First-principles data

## niobium vanadium selenide (Nb3VSe2) in P4mm, No. 99
r²SCAN+D3(BJ) results
unit cell dimension a: 3.334 angstrom
lattice parameter c: 9.752 angstrom
volumetric mass density: 7.469 g/cm³
mean nearest-neighbor separation: 2.668 angstrom
average distance d_avg from V to the 14 nearest atoms: 2.959 angstrom

## hafnium niobium nitride (Hf2NbN3) in Immm, No. 71
DFT (r2SCAN) results
unit cell dimension a: 3.169 angstrom
unit-cell parameter b: 4.472 angstrom
lattice parameter c: 9.607 angstrom
volumetric mass density: 12.00 g/cm³
mean nearest-neighbor separation: 2.225 angstrom

## platinum selenide (PtSe2) in R-3m, No. 166, at 0.5 gigapascals
r²SCAN+D3(BJ) results
unit cell dimension a: 3.686 angstrom
lattice parameter c: 16.98 angstrom
volumetric mass density: 8.800 g/cm³
mean nearest-neighbor separation: 2.505 angstrom
shortest Se nearest-neighbour distance: 2.505 angstrom
largest Se–ligand distance in the first coordination shell: 2.505 angstrom
experimental value: PtSe2 (P-3m1) at ambient pressure: density 9.53 g/cm³

## francium rubidium silver telluride (FrRbAg2Te2) in P-3m1, No. 164, at 1.5 gigapascals
hybrid DFT (HSE06) results
unit cell dimension a: 4.795 angstrom
lattice parameter c: 10.57 angstrom
volumetric mass density: 6.149 g/cm³
mean nearest-neighbor separation: 3.121 angstrom
shortest Fr nearest-neighbour distance: 3.936 angstrom
largest Fr–ligand distance in the first coordination shell: 3.940 angstrom

## LaPtSi in I41md
DFT (r2SCAN) results
unit cell dimension a: 4.280 angstrom
lattice parameter c: 14.57 angstrom
volumetric mass density: 9.011 g/cm³
mean nearest-neighbor separation: 2.693 angstrom
shortest La nearest-neighbour distance: 3.183 angstrom
largest La–ligand distance in the first coordination shell: 3.288 angstrom
experimental value: a = 4.247, c = 14.515 Å (powder XRD)

## Mg-Pd-Zn compound Mg2PdZn in Immm, No. 71
DFT (r2SCAN) results
unit cell dimension a: 4.518 angstrom
unit-cell parameter b: 4.516 angstrom
lattice parameter c: 6.404 angstrom
volumetric mass density: 5.603 g/cm³
mean nearest-neighbor separation: 2.768 angstrom
average distance d_avg from Mg to the 8 nearest atoms: 2.768 angstrom

## hafnium titanium telluride (HfTiTe4) in P2/m, No. 10, at 1.5 gigapascals
r²SCAN+D3(BJ) results
unit cell dimension a: 6.477 angstrom
unit-cell parameter b: 3.834 angstrom
lattice parameter c: 6.660 angstrom
volumetric mass density: 7.397 g/cm³
mean nearest-neighbor separation: 2.785 angstrom
shortest Ti nearest-neighbour distance: 2.770 angstrom
experimental value: HfTiTe4 (P2/m): c = 6.578 Å (X-ray diffraction, on the paper's own axes)

## MoRh2Al in P4/mmm
DFT (r2SCAN) results
unit cell dimension a: 2.824 angstrom
lattice parameter c: 6.949 angstrom
volumetric mass density: 9.854 g/cm³
mean nearest-neighbor separation: 2.604 angstrom